DFT results

Ag5Pd3Al (space group Imm2) / PBEsol+DMFT / largest paramagnetic-state d-shell local moment at long times 0.012 μB / largest unscreened (instantaneous) d-shell local moment 0.613 μB / quasiparticle mass renormalisation 1.009
Ni5GaSe8 (space group I-4m2), neutral Ni interstitial, 28-atom cell / vdW-DF-cx / density of electronic states g(E) within roughly 0.4 eV on either side of the Fermi level 0.669 states/eV per atom
Fe3Co6Ni2Pd4 (space group Cm) / DFT (PBEsol) / average bond length from Ni to its 12 closest atoms 2.563 Å / average bond length from Pd to its 12 closest atoms 2.576 Å
TiIrZn2 (space group F-43m), (110) surface, 6.5 Å film / r2SCAN+SOC / calculated band-gap energy 0.00 eV
4Hb-TaS2 (space group P63/mmc), sheet, 3 layers / DFT (r2SCAN) / electron work function 5.16 eV [measured: TaS2 (P-3m1): work function = 5.2 eV]
orthorhombic Sc₃GaO (space group Cmcm) / DFT (r2SCAN) / cell volume per atom 16.7 Å³ per atom
tetragonal ordered KNaS₀.₅Se₀.₅ (space group P4mm), I replacing S, 1 in 4 / DFT (PBEsol) (remark: doubtful) / substitutional energy 1.12 eV
orthorhombic ordered Sr₀.₅Ca₀.₅Se₁.₅S₀.₅ (space group Aem2) / mBEEF / cell volume per atom 26.0 Å³ per atom
orthorhombic MgPb₂S₃ (010) surface (space group Immm), 11.5 Å film / r2SCAN+rVV10 / ionization potential 4.39 eV
monoclinic SrGa₄O₇ (space group C2/c), Ti replacing Ga (site 1 of 2), 1 in 8 / DFT (r2SCAN) / substitutional energy -2.13 eV
orthorhombic Co₂Pd₂Ni₃ (100) surface (space group Imm2), 6.4 Å film / DFT (r2SCAN) / average nearest-neighbour interatomic distance 2.420 Å / height difference between the highest and lowest nuclei in the film 5.279 Å / smallest interatomic separation 2.344 Å
PdAuSn₆Sb₂, slab cut parallel to the (100) plane, about 12 Å thick (on the ordered crystal's own axes), with Pb for the outermost Sn / DFT (r2SCAN) / density of electronic states g(E) within roughly 0.2 eV on either side of the Fermi level 0.379 states/eV per atom
triclinic MoSiC₂ (space group P1) / DFT (r2SCAN) / a-axis lattice constant 3.138 Å / b-axis length 5.494 Å / c 8.629 Å
cubic Y₂CoZn (110) surface (space group Fm3̄m), 4.8 Å film / DFT-LDA / calculated band-gap energy 0.00 eV
monoclinic Y₂ZnGeN₄ (space group Pm), As replacing N (next to 2 Ge), 1 in 16 / hybrid DFT (HSE06) / calculated widest band gap in the vicinity of the Fermi level 1.970 eV / calculated energy gap between occupied and unoccupied states 1.970 eV
monoclinic Ca₄Ag₄Bi₃Sb (space group Pm) / hybrid DFT (HSE06) / enthalpy of mixing ΔH_mix from the Pnma end members CaAgSb and CaAgBi 1.477 meV atom⁻¹